{"compound": "ordered Hf0.5Ti0.5O2", "space_group": "P-4m2", "system": "at 20 GPa", "method": "GW (G₀W₀@PBE)", "theoretical lowest direct bandgap [eV]": 4.069}
{"compound": "C2GeMgN4", "space_group": "C2/m", "method": "PET-OMAD-S (machine-learned potential)", "remark": "without LO-TO splitting", "highest optical phonon frequency at Γ [cm⁻¹]": 2021}
{"compound": "GeSi4C4Sn", "space_group": "Imm2", "method": "r²SCAN+rVV10", "density of states within about 0.2 eV of the Fermi energy [states/eV per atom]": 0.085}
{"compound": "alpha-P2W", "method": "SevenNet-0 (machine-learned potential)", "V/N [Å^3/atom]": 14.9, "experiment": "volume = 14.60 Å³/atom (diffraction)"}
{"compound": "As2CdSn", "space_group": "R-3m", "method": "PBEsol", "density of states within about 0.2 eV of the Fermi energy [states/eV per atom]": 0.546, "average electron speed at the Fermi level [10⁵ m/s]": 7.867, "isotropic shear modulus μ (Hill approximation) [GPa]": 29.12, "Young's modulus (Voigt–Reuss–Hill average) [GPa]": 77.14, "total energy with respect to the I-42d structure [meV atom⁻¹]": 77.69, "Hill-averaged Poisson ratio": 0.325, "experiment": "As2CdSn (I-42d): Young's modulus = 75.3 GPa"}
{"compound": "F2HIn", "space_group": "P4/mmm", "method": "PBE", "εs": 23.2}
{"compound": "AuIn4", "space_group": "C2/m", "system": "+1% biaxial strain in the (100) plane", "method": "PBEsol", "V/N [Å^3/atom]": 24.0}
{"compound": "chalcopyrite AgAlTe2", "system": "+0.75% biaxial strain in the (001) plane", "method": "PBE", "remark": "doubtful", "direction-averaged optical dielectric constant": 8.837, "directionally averaged long-wavelength refractive index": 2.973}
{"compound": "ordered Ta0.6Nb0.4C", "space_group": "R-3m", "system": "+0.5% biaxial strain in the (0001) plane", "method": "PET-MAD-S 1.6 (machine-learned potential)", "strain energy [meV atom⁻¹]": 0.567, "mean biaxial stress (tension positive) [GPa]": 1.646}
{"compound": "SnCl4", "space_group": "P2/c", "system": "+0.8% biaxial strain in the (001) plane", "method": "r²SCAN+D3(BJ)", "remark": "doubtful", "orientationally averaged effective hole mass (harmonic average) [m₀]": 1.998}
{"compound": "HfTiS2Se2", "system": "sheet, +0.5% uniaxial strain along a shortest lattice vector", "method": "PBE", "remark": "doubtful", "E_vac − E_VBM [eV]": 5.67}
{"compound": "In2GaP3", "space_group": "P3m1", "method": "PBEsol+D3", "remark": "doubtful: it includes the strain energy of another functional's geometry", "formation enthalpy [eV per atom]": -0.23}
{"compound": "TaWSe4", "space_group": "P-3m1", "method": "LDA", "density of states within about 0.4 eV of the Fermi energy [states/eV per atom]": 0.358}
{"compound": "As2CrFe", "space_group": "P-3m1", "system": "+1% biaxial strain in the (0001) plane", "method": "PBE", "V/N [Å^3/atom]": 15.2}
{"compound": "Co3Pt3Ni2", "space_group": "R3m", "method": "PBE", "net magnetization [μ_B/atom]": 0.94}
{"compound": "N2O3Si3", "space_group": "Cmc21", "method": "LDA", "conduction-band effective mass [m₀]": 0.57}
{"compound": "ferroelectric orthorhombic HfO2", "method": "PBE0@PBE", "theoretical Eg [eV]": 6.97, "experiment": "HfO2 (phase not stated): band gap = 5.8 eV"}
{"compound": "Hf2Li6O7", "space_group": "C2/c", "system": "+3% biaxial strain in the (001) plane", "method": "PBE", "longest Li–X distance (X = first-shell neighbor) [angstrom]": 2.321, "relative change in the (001) interplanar spacing [%]": -1.506}
{"compound": "ordered Sn0.5Si0.5O2", "space_group": "P21", "system": "+1.2% uniaxial strain along [100]", "method": "HSE06@PBE", "theoretical lowest direct bandgap [eV]": 4.436}
{"compound": "cubic F3MgNa", "method": "PBE+D3(BJ)", "Hill-averaged Poisson ratio": 0.249, "longitudinal wave speed cL in a polycrystal [km/s]": 6.855, "transverse acoustic velocity vT in polycrystalline form [km/s]": 3.960, "ΘD (elastic) [K]": 572.4}
{"compound": "AlO3Ti", "space_group": "R3c", "method": "PBEsol", "V/N [Å^3/atom]": 9.4}
{"compound": "BiLaPdSb", "space_group": "P4/nmm", "method": "r²SCAN+SOC", "V/N [Å^3/atom]": 26.9}
{"compound": "CuPt-ordered In2PAs", "space_group": "R3m", "system": "+1% uniaxial strain along [0001]", "method": "PET-MAD-S 1.6+D3(BJ) (machine-learned potential)", "remark": "without LO-TO splitting", "highest optical phonon frequency at Γ [cm⁻¹]": 301}
{"compound": "ordered Sn0.5Ge0.5", "space_group": "P63mc", "method": "PET-OMat-S (machine-learned potential)", "total energy with respect to the I-4m2 structure [meV atom⁻¹]": -129.8}
{"compound": "OPb", "system": "freestanding sheet, +0.5% biaxial strain in its plane", "method": "HSE06", "theoretical lowest direct bandgap [eV]": 3.359}
{"compound": "ordered Cd0.75Zn0.25F2", "system": "freestanding sheet", "method": "AM05", "conduction-band effective mass [m₀]": 0.60}
{"compound": "O6Pb2RuSn", "space_group": "P4/mmm", "method": "PBE", "remark": "doubtful: it includes the strain energy of another functional's geometry", "formation enthalpy [eV per atom]": -1.08}
{"compound": "ordered In0.5Ga0.5P", "space_group": "P3m1", "system": "+2% uniaxial strain along [11-20]", "method": "PBE+D3(BJ)", "strain energy [meV atom⁻¹]": 2.797, "uniaxial tensile stress (negative in compression) [GPa]": 1.914}
{"compound": "Al2O6SnSr", "space_group": "I-42m", "system": "at 2 GPa", "method": "PET-MAD-S 1.6 (machine-learned potential)", "V/N [Å^3/atom]": 10.2}
{"compound": "In2S3", "space_group": "R-3m", "system": "-0.75% biaxial strain in the (0001) plane", "method": "r²SCAN+rVV10", "V/N [Å^3/atom]": 22.2, "experiment": "unstrained In2S3 (R-3c): volume = 21.83 Å³/atom (diffraction)"}
{"compound": "BaO6PbZr2", "space_group": "Pmm2", "system": "-3% biaxial strain in the (001) plane", "method": "MACE-MPA-0 (machine-learned potential)", "V/N [Å^3/atom]": 15.1}
{"compound": "MgMnS2", "space_group": "P-4m2", "method": "PET-OMat-S (machine-learned potential)", "V/N [Å^3/atom]": 22.5}